According to MACE-MPA-0 (machine-learned potential), tetragonal SnLa<sub>3</sub>O<sub>2</sub> in #139 has a volume per atom of 23.6 A^3/atom.

According to PET-MAD-S 1.6+D3(BJ) (machine-learned potential), orthorhombic Nb<sub>2</sub>BaO<sub>6</sub> in #51 (+0.8% biaxial strain parallel to (010)) has a volume per atom of 14.1 A^3/atom. When unstrained Nb2BaO6 (P21/c) is measured, the volume is 13.86 Å³/atom (diffraction).

At the PET-OMat-S (machine-learned potential) level, monoclinic Pb<sub>5</sub>Zn<sub>3</sub>Se<sub>4</sub>Te<sub>4</sub> in #8 shows a volume per atom of 36.1 A^3/atom.

At the PET-MAD-S 1.6 (machine-learned potential) level, monoclinic Y<sub>4</sub>N<sub>2</sub>STe<sub>2</sub> in #12 (+1.6% [001] uniaxial strain) shows a volume per atom of 24.4 A^3/atom.

According to r²SCAN, rhombohedral Ni<sub>9</sub>ScMg<sub>2</sub> in #166 (-1% biaxial strain parallel to (0001)) has a volume per atom of 12.4 A^3/atom.

At the HSE level, rhombohedral Y<sub>2</sub>C in #166 shows a volume per atom of 23.1 A^3/atom. Measurements on Y2C (R-3m) find a volume of 22.71 Å³/atom (diffraction).

According to r²SCAN, tetragonal Ni<sub>2</sub>Pt<sub>2</sub>Co<sub>3</sub>Mn in #115 (at 4 gigapascals) has a volume per atom of 12.1 A^3/atom.

At the rVV10 level, CBr2Se4 in Pna21 shows a volume per atom of 27.0 A^3/atom. In experiments on it, the volume is 26.82 Å³/atom (diffraction).

According to Stillinger-Weber (force field), trigonal Zn<sub>8</sub>S<sub>5</sub>Se<sub>2</sub>Te in #156 has a volume per atom of 21.9 A^3/atom.

According to GGA-PBEsol, AlGaIn5P7 in R3m, no. 160 (+1.2% biaxial strain parallel to (0001)) has a volume per atom of 24.3 A^3/atom.

According to r2SCAN+rVV10, orthorhombic SnPbS<sub>2</sub> in #38 (-0.5% biaxial strain parallel to (001)) has a volume per atom of 24.6 A^3/atom.

At the LDA level, hexagonal Ge<sub>2</sub>Bi<sub>2</sub>Te<sub>5</sub> (-1.6% biaxial strain parallel to (0001)) shows a volume per atom of 29.3 A^3/atom.